Compound & Symmetry & System & Functional & Remark & Result & observed \\
\hline
B11 TiAg & P4/nmm & (100) surface, 10.1 Å film & LDA & doubtful: it includes the strain energy of another functional's geometry & surface formation energy 2.04 J/m² & - \\
ScInN$_{2}$ & P3m1 & - & GGA-PBEsol & - & E$_{f}$ -0.86 eV atom⁻¹ & - \\
wurtzite LiBr & - & Cu atom occupying a Li lattice site, sublattice concentration 1/18 & HSEsol & - & calculated largest gap near E$_{F}$ 4.588 eV; calculated ε(lowest unoccupied) − ε(highest occupied) 4.588 eV & undoped LiBr (Fm-3m): optical gap = 7.2 eV (lowest absorption peak) \\
BaNb$_{3}$O$_{6}$ & R3m & - & GGA-PBEsol & - & electronic density of states near the Fermi level (within about 0.4 eV) 0.403 states/eV per atom & - \\
Ga$_{3}$AlSb$_{4}$ & Pmm2 & neutral vacancy on the Al sublattice, 32-atom supercell & mBJ & - & calculated largest gap near E$_{F}$ 0.704 eV; calculated ε(lowest unoccupied) − ε(highest occupied) 0.000 eV & - \\
MnFe$_{2}$Co & P4mm & (110) surface plane, 3.9 Å slab & GGA-PBEsol & - & average nearest-neighbour interatomic distance 2.354 angstrom; vertical distance between the film's topmost and bottommost nuclei 2.537 angstrom; minimum atomic pair distance r$_{min}$ 2.322 angstrom & - \\
Pd$_{4}$Te$_{3}$S$_{5}$ & R3 & - & PW91 & - & electronic density of states near the Fermi level (within about 0.4 eV) 0.532 states/eV per atom & - \\
ScInY2O6 & R3 & Zn substituting for Y (site 2 of 2), 12.5% Zn & WC & doubtful: a missing or small moment may come from starting with too little spin, or none & net spin magnetic moment per cell 0.000 μB; largest local spin magnetic moment μ$_{spin}$ 0.000 μB & - \\
InGaTe5 & I-4 & - & GGA-PBEsol & - & direction-averaged hole mass m$_{h}$ (harmonic mean) 0.289 m0; shear modulus (VRH average) 17.05 GPa; E$_{Hill}$ 40.26 GPa; frequency of the highest optical mode at Γ in the computed cell 207.8 cm-1; mixing energy relative to Ga$_{2}$Te$_{5}$ and In$_{2}$Te$_{5}$ in the I4/m structure 4.807 meV per atom; VRH Poisson's ratio 0.180 & - \\
YbTe & - & slab model of the (001) surface, approximately 12 Å thick, with Pb on the outermost Yb sites & GGA-PBEsol & - & vacuum work function 3.72 eV & - \\
Co$_{2}$NiSi$_{6}$ & I4/mmm & (100) surface plane, 7.6 Å slab & GGA-PBEsol & - & vacuum work function 5.16 eV & - \\
CoFe & P2/c & (001) surface, 5.7 Å film & GGA-PBEsol & - & surface formation energy 2.92 J/m² & - \\
NbSSe & P$\bar{6}$m2 & neutral vacancy on the Nb sublattice (next to 6 Se), 24-atom supercell & MS2 & doubtful & electronic density of states near the Fermi level (within about 0.4 eV) 0.554 states/eV per atom & - \\
rutile RhO$_{2}$ & - & neutral H in an interstitial position, 24-atom supercell & r²SCAN & - & electronic density of states near the Fermi level (within about 0.4 eV) 0.527 states/eV per atom & - \\
WSiC2 & R3m & (11-20) surface, 6.2 Å film & WC & - & valence band maximum below the vacuum level 4.64 eV & - \\
HfZrTi$_{2}$O$_{8}$ & C222 & neutral vacancy on the Ti sublattice, 36-atom supercell & r²SCAN & - & net spin magnetic moment per cell 2 μB; largest local spin magnetic moment μ$_{spin}$ 0.561 μB & - \\
Nb$_{2}$CS$_{2}$ & - & P atom occupying a S lattice site in a sheet, 25% P substitution & LDA & doubtful & vacuum work function 5.98 eV & - \\
Ba$_{2}$CaPbNb$_{4}$O$_{12}$ & Fmmm & neutral vacancy on the Nb sublattice, 40 atoms per supercell, pure elements as reference & r²SCAN & - & defect formation enthalpy ΔH$_{f}$ 0.93 eV & - \\
Na2CdSnS4 & I-42m & - & HSE06@PBE & - & calculated energy band gap 2.92 eV & - \\
FeNiC$_{2}$O$_{6}$ & R$\bar{3}$ & - & CHGNet 0.3.0 (machine-learned potential) & - & polycrystalline shear wave velocity 2.719 km s⁻¹; Θ$_{D}$ (elastic) 425.7 K & - \\
MoFePt$_{2}$ & P4/mmm & (110) surface plane, 7.7 Å slab & GGA-PBE & - & electronic density of states near the Fermi level (within about 0.2 eV) 0.830 states/eV per atom; largest local spin magnetic moment μ$_{spin}$ 3.102 μB & - \\
K$_{3}$GaP$_{2}$ & C2/c & (110) surface plane, 21.8 Å slab & optB88-vdW & - & calculated energy band gap 0.99 eV & - \\
Cu2O & Pn-3m & (111) surface, 7.2 Å film & GGA-PBEsol & - & valence band maximum below the vacuum level 4.84 eV & ionisation energy = 5.62 eV (cuprite, simple cubic, (111) face, 300 K, photoemission with 6 eV laser light) \\
Sn$_{4}$S$_{7}$Se & R3m & As atom occupying a S lattice site (site 2 of 3), sublattice concentration 1/14 & LDA & - & substitution energy E$_{sub}$ 1.99 eV & - \\